{"formula": "Li₇TaO₆", "sg": "R3", "xc": "LDA", "lattice constant a [angstrom]": 5.435, "c-axis length [angstrom]": 14.39}
{"formula": "HfSn₃S₈", "sg": "R-3m", "case": "P atom occupying a S lattice site (next to 3 Sn), 1 in 32", "xc": "r2SCAN", "lattice constant a [angstrom]": 7.422, "c-axis length [angstrom]": 17.97, "average of the 3 shortest interatomic distances from the doping site [angstrom]": 2.584, "relative change in mean atomic volume [%]": 0.608}
{"formula": "MgSiN₂", "sg": "R3m", "xc": "PBE", "lattice constant a [angstrom]": 3.098, "c-axis length [angstrom]": 15.98}
{"formula": "TaS₂", "sg": "R-3m", "xc": "PBE+D3(BJ)", "lattice constant a [angstrom]": 3.328, "c-axis length [angstrom]": 17.83, "D_calc [g/cc]": 7.136, "average nearest-neighbour interatomic distance [angstrom]": 2.466, "average interlayer spacing [angstrom]": 5.944, "expt.": "TaS2 (β, hexagonal): density 7.05 g/cm³"}
{"formula": "YGe2NbO8", "sg": "I-4", "case": "Si substituting for Ge (site 1 of 2), 1 in 4", "xc": "PBEsol", "lattice constant a [angstrom]": 4.833, "c-axis length [angstrom]": 10.64, "average of the 4 shortest interatomic distances from the doping site [angstrom]": 1.679, "relative change in mean atomic volume [%]": -1.656}
{"formula": "Sb₂Te₃", "sg": "Immm", "xc": "PBEsol", "lattice constant a [angstrom]": 4.351, "unit-cell parameter b [angstrom]": 6.224, "c-axis length [angstrom]": 22.60, "D_calc [g/cc]": 6.797, "average nearest-neighbour interatomic distance [angstrom]": 3.074, "smallest interatomic separation [angstrom]": 3.033, "expt.": "Sb2Te3 (R-3m): density 6.5 g/cm³ (300 K)"}
{"formula": "CdZnAsI", "sg": "R3m", "case": "Al atom occupying a Zn lattice site, 1 in 7", "xc": "PBEsol", "lattice constant a [angstrom]": 4.448, "average nearest-neighbor distance at the doped site [angstrom]": 2.379, "relative change in mean atomic volume [%]": 0.726}
{"formula": "Cd₃Hg₃Se₂Te₄", "sg": "P1", "case": "Sb atom occupying a Se lattice site (site 1 of 2), 1 in 4", "xc": "r2SCAN", "lattice constant a [angstrom]": 4.579, "unit-cell parameter b [angstrom]": 7.830, "c-axis length [angstrom]": 12.09, "average of the 4 shortest interatomic distances from the doping site [angstrom]": 2.753, "relative change in mean atomic volume [%]": 1.159}
{"formula": "B2 CoGa", "case": "Al atom occupying a Ga lattice site, 1 in 16", "xc": "PBE", "lattice constant a [angstrom]": 2.889, "average of the 8 shortest interatomic distances from the doping site [angstrom]": 2.502, "relative change in mean atomic volume [%]": -0.204}
{"formula": "Cd3ZnS4", "sg": "P-43m", "xc": "LDA", "lattice constant a [angstrom]": 5.653}
{"formula": "ordered ZnSe₀.₅Te₀.₅", "sg": "P3m1", "case": "Cd atom occupying a Zn lattice site (next to 3 Se and 1 Te), 1 in 18", "xc": "PBEsol", "lattice constant a [angstrom]": 4.154, "c-axis length [angstrom]": 6.817, "average of the 4 shortest interatomic distances from the doping site [angstrom]": 2.687, "relative change in mean atomic volume [%]": 1.264}
{"formula": "PtNiAl₃", "sg": "Cm", "case": "Zn atom occupying an Al lattice site (next to 6 Al, 2 Ni and 3 Pt), under -0.5% of biaxial strain in the (11-20) plane, 1 in 18", "xc": "PBEsol", "lattice constant a [angstrom]": 7.081, "unit-cell parameter b [angstrom]": 4.121, "c-axis length [angstrom]": 5.015, "average of the 11 shortest interatomic distances from the doping site [angstrom]": 2.752, "relative change in mean atomic volume [%]": -0.016}
{"formula": "In4AlAs5", "sg": "Cm", "xc": "r2SCAN", "lattice constant a [angstrom]": 7.374, "unit-cell parameter b [angstrom]": 4.258, "c-axis length [angstrom]": 17.57}
{"formula": "ordered W₀.₂₅Mo₀.₇₅Te₂", "sg": "P-6m2", "case": "Al atom occupying a Mo lattice site (site 2 of 2), 1 in 9", "xc": "rev-vdW-DF2", "lattice constant a [angstrom]": 3.549, "c-axis length [angstrom]": 28.20, "average of the 6 shortest interatomic distances from the doping site [angstrom]": 2.806, "relative change in mean atomic volume [%]": 0.883}
{"formula": "ordered Hf₀.₂₅Ti₀.₇₅O₂", "sg": "Cm", "xc": "PBEsol", "lattice constant a [angstrom]": 12.41, "unit-cell parameter b [angstrom]": 3.794, "c-axis length [angstrom]": 6.637}
{"formula": "α-cristobalite SiO₂", "xc": "PBEsol", "lattice constant a [angstrom]": 5.014, "D_calc [g/cc]": 2.276, "average nearest-neighbour interatomic distance [angstrom]": 1.630, "smallest interatomic separation [angstrom]": 1.630, "expt.": "a = 4.969, c = 6.925 Å (α-cristobalite), density 2.26 g/cm³ (cristobalite, X-ray density, phase in fly ash sintered at 1200 C, X-ray diffraction)"}
{"formula": "BeCdSSe", "sg": "R3m", "xc": "LDA", "lattice constant a [angstrom]": 3.817, "c-axis length [angstrom]": 19.05}
{"formula": "thortveitite-type In₂Ge₂O₇", "case": "N atom occupying an O lattice site (site 3 of 3), 1 in 21", "xc": "r2SCAN", "lattice constant a [angstrom]": 6.680, "unit-cell parameter b [angstrom]": 8.886, "c-axis length [angstrom]": 4.980, "average nearest-neighbor distance at the doped site [angstrom]": 1.817, "relative change in mean atomic volume [%]": 0.685}
{"formula": "ScTiC₂", "sg": "R-3m", "xc": "PBEsol", "lattice constant a [angstrom]": 3.136, "c-axis length [angstrom]": 15.57}
{"formula": "Ge₂Sn", "sg": "P-3m1", "xc": "PBE", "lattice constant a [angstrom]": 4.266, "c-axis length [angstrom]": 10.68}
{"formula": "K2MnTe2", "sg": "C2/c", "case": "Bi substituting for Mn, 1 in 6", "xc": "PBE", "lattice constant a [angstrom]": 10.34, "unit-cell parameter b [angstrom]": 14.37, "c-axis length [angstrom]": 7.294, "average of the 4 shortest interatomic distances from the doping site [angstrom]": 3.165, "relative change in mean atomic volume [%]": 3.650}
{"formula": "Ge₂SbGaTe₅", "sg": "P3m1", "xc": "rev-vdW-DF2", "lattice constant a [angstrom]": 4.200, "c-axis length [angstrom]": 16.72}
{"formula": "Na6MnCl8", "sg": "Fm-3m", "xc": "PBE", "lattice constant a [angstrom]": 11.32, "expt.": "a = 11.227 Å (Mg6MnO8 type, powder, 300 K, X-ray and neutron diffraction)"}
{"formula": "ScZnInO₄", "sg": "R3m", "xc": "PBE", "lattice constant a [angstrom]": 3.437, "c-axis length [angstrom]": 26.86, "D_calc [g/cc]": 5.241, "average nearest-neighbour interatomic distance [angstrom]": 2.055, "smallest interatomic separation [angstrom]": 1.985}
{"formula": "BiInAsSb", "sg": "R3m", "xc": "PBEsol", "lattice constant a [angstrom]": 4.122, "c-axis length [angstrom]": 21.92}
{"formula": "8H-ZnS", "case": "Sb atom occupying a S lattice site (site 4 of 4), 1 in 24", "xc": "PBEsol", "lattice constant a [angstrom]": 3.799, "c-axis length [angstrom]": 25.03, "average of the 4 shortest interatomic distances from the doping site [angstrom]": 2.540, "relative change in mean atomic volume [%]": 1.754}
{"formula": "CsKHI", "sg": "P4mm", "case": "S atom occupying an I lattice site, 1 in 8", "xc": "LDA", "lattice constant a [angstrom]": 4.512, "c-axis length [angstrom]": 7.373, "average of the 6 shortest interatomic distances from the doping site [angstrom]": 3.118, "relative change in mean atomic volume [%]": -3.348}
{"formula": "La₂NCl₃", "sg": "Ibam", "xc": "PBEsol", "lattice constant a [angstrom]": 6.821, "unit-cell parameter b [angstrom]": 13.69, "c-axis length [angstrom]": 6.069, "expt.": "a = 13.758, b = 6.922, c = 6.185 Å (on the paper's own axes)"}
{"formula": "TaSiC₂", "sg": "P3m1", "case": "P atom occupying a C lattice site (next to 4 Ta), 1 in 16", "xc": "PBEsol", "lattice constant a [angstrom]": 3.191, "c-axis length [angstrom]": 11.12, "average of the 4 shortest interatomic distances from the doping site [angstrom]": 2.384, "relative change in mean atomic volume [%]": 0.772}
{"formula": "InGaN2", "sg": "P3m1", "xc": "PBE", "lattice constant a [angstrom]": 3.393, "c-axis length [angstrom]": 5.553}
{"formula": "HfZrTaSe₆", "sg": "Cm", "xc": "PBE+D3(BJ)", "lattice constant a [angstrom]": 13.68, "unit-cell parameter b [angstrom]": 3.616, "c-axis length [angstrom]": 8.731, "D_calc [g/cc]": 7.422, "average nearest-neighbour interatomic distance [angstrom]": 2.627, "lattice angle β of the conventional cell [degrees]": 106.7}
{"formula": "ordered Ga₀.₅Al₀.₅N", "sg": "P3m1", "xc": "PBEsol", "lattice constant a [angstrom]": 3.147, "c-axis length [angstrom]": 15.27}